## GaAl3N4 (P-43m), +3.6% shear strain between [001] and [110]
CHGNet 0.3.0 (machine-learned potential) results
remark: without LO-TO splitting
highest phonon wavenumber at q = 0 (without LO–TO splitting): 651 1/cm

## orthorhombic PbAl2S4 (Cccm), +1% (001) biaxial strain
PET-OMat-S (machine-learned potential) results
E_strain: 1.289 meV atom⁻¹
mean in-plane normal stress in the tension-positive convention: 0.842 GPa

## trigonal HfSnSSe3 (P3m1), at 1.5 gigapascals
PBE+D3(BJ) results
volume: 23 Å^3/atom

## simple cubic Bi (Pm-3m)
PBE results
volume: 35 Å^3/atom
experiment: Bi (R-3m): volume = 35.07 Å³/atom (78 K, diffraction)

## trigonal Zn2SeS (P3m1), ordering with P3m1 symmetry, 12% of pairs unlike
PBE+D4 results
calculated energy gap: 1.4 eV

## tetragonal LiCs3BrICl2 (P4/mmm)
PBEsol results
volume: 43 Å^3/atom

## ZrW2N3 (I4/mmm)
r²SCAN results
volumetric mass density: 12.94 g/cm3
mean nearest-neighbour distance: 2.139 angstrom
a-axis length: 3.118 angstrom
length of lattice vector c: 13.22 angstrom
average of the 6 shortest interatomic distances from the W site: 2.189 angstrom

## cubic Al2Pb (Fm-3m)
r2SCAN+D3(BJ) results
remark: doubtful: it includes the strain energy of another functional's geometry
formation energy: 0.5 eV per atom

## trigonal Mo2Co2NiSi4 (P3m1), -3% (0001) biaxial strain
LAK results
calculated energy gap: 0.0 eV

## monoclinic NbHf3O8 (P2/m)
PBE results
average of the 6 shortest interatomic distances from the Hf site: 2.091 angstrom

## tetragonal Ba2SbTaO6 (P4/mmm)
SevenNet-0 (machine-learned potential) results
remark: without LO-TO splitting
highest phonon wavenumber at q = 0 (without LO–TO splitting): 564 1/cm

## Dy2Mn2O7 (Fd-3m)
PBE+U results
a-axis length: 10.03 angstrom
experiment: a = 9.929 Å

## tetragonal Ba2TaSnO6 (P4/mmm)
PBE results
remark: doubtful
D(E) averaged from about 0.2 eV below to about 0.2 eV above E_F: 0.103 states/eV per atom

## tetragonal Mg2Tl3As3 (P4mm)
LDA results
remark: doubtful
D(E) averaged from about 0.2 eV below to about 0.2 eV above E_F: 0.366 states/eV per atom

## Mo3SnS4Se4 (Pmm2), -2.25% biaxial strain in the (010) plane
PBE+D3(BJ) results
a-axis length: 3.171 angstrom
lattice constant b: 12.57 angstrom
length of lattice vector c: 5.826 angstrom
volumetric mass density: 6.081 g/cm3
mean nearest-neighbour distance: 2.465 angstrom
shortest Se–X distance (X in the first shell): 2.521 angstrom

## NaZnHBr2 (Pmmm), on the lattice of NaZnHCl2
HSE06@PBE results
calculated energy gap: 2.4 eV

## hexagonal TaNbWC3 (P-62c)
PBE results
volumetric mass density: 11.56 g/cm3
mean nearest-neighbour distance: 2.132 angstrom
a-axis length: 5.270 angstrom
length of lattice vector c: 5.896 angstrom

## rhombohedral Pd3Au3Sn2 (R-3m)
PBE results
D(E) averaged from about 0.2 eV below to about 0.2 eV above E_F: 0.406 states/eV per atom

## hexagonal TaNb3N4 (P-6m2), +1.5% (0001) biaxial strain
PET-OMAD-S (machine-learned potential) results
E_strain: 8.951 meV atom⁻¹
mean in-plane normal stress in the tension-positive convention: 8.708 GPa

## monoclinic Ge3Si3N8 (Pm), +0.5% uniaxial deformation along [001]
PBEsol+D3(BJ) results
orientationally averaged effective hole mass (harmonic average): 1.170 mₑ

## orthorhombic InAlN2 (Pmn21), -3% (001) biaxial strain
PBE+D3(BJ) results
orientationally averaged effective hole mass (harmonic average): 0.443 mₑ

## cubic GeFe2O4 (Fd-3m)
PBE results
D(E) averaged from about 0.4 eV below to about 0.4 eV above E_F: 0.488 states/eV per atom
spin polarization around the Fermi energy: -98.93 %
maximum atom-resolved spin moment: 3.580 μB
experiment: ordered moment = 4.05 μB (for Fe, the largest amplitude of a modulated moment, at 1.8 K, by neutron diffraction, on a powder)

## LuScO3 (P3m1)
PBEsol results
volume: 12 Å^3/atom

## TlNaO (P4/nmm)
PBE results
D(E) averaged from about 0.2 eV below to about 0.2 eV above E_F: 0.303 states/eV per atom

## tetragonal Ba2TiSnO6 (P4/mmm)
rSCAN results
remark: doubtful: it includes the strain energy of another functional's geometry
formation energy: -3.0 eV per atom

## trigonal InGaP2 (P3m1), [11-20], [1-100] shear strain component = +4.5%
GFN1-xTB (tight binding) results
remark: without LO-TO splitting
highest phonon wavenumber at q = 0 (without LO–TO splitting): 342 1/cm
experiment: unstrained InGaP2 (alloy, F-43m): highest zone-centre phonon = 372 cm⁻¹ (infrared transmission)

## cubic LaPb3 (Pm-3m)
SCAN results
remark: doubtful: it includes the strain energy of another functional's geometry
formation energy: -0.6 eV per atom
experiment: formation enthalpy = -229 kJ/mol (give or take 0.022, at 300 K, by direct isoperibol calorimetry)

## orthorhombic InGaN2 (Pmc21), -1% uniaxial deformation along [001]
PBE results
a-axis length: 3.386 angstrom
lattice constant b: 5.923 angstrom
length of lattice vector c: 5.454 angstrom
volumetric mass density: 6.454 g/cm3
mean nearest-neighbour distance: 2.019 angstrom
shortest In–X distance (X in the first shell): 2.148 angstrom

## monoclinic Cd4HgSe5 (Cm)
PBEsol results
volumetric mass density: 6.113 g/cm3
mean nearest-neighbour distance: 2.639 angstrom
a-axis length: 14.30 angstrom
lattice constant b: 4.320 angstrom
length of lattice vector c: 10.56 angstrom
β angle of the conventional unit cell: 119.6 deg

## orthorhombic AuSn8Sb (C222), at 4 gigapascals
PBE results
volume: 26 Å^3/atom

## GeBi2Te4, 2D sheet, uniaxial strain of +1.6% in the sheet plane, transverse to the shortest primitive vector, no Poisson relaxation
PW91 results
electron band mass: 0.12 mₑ

## Ga2SeS, 2D sheet
PW91 results
average in-plane Young's modulus Y_2D: 71.07 N/m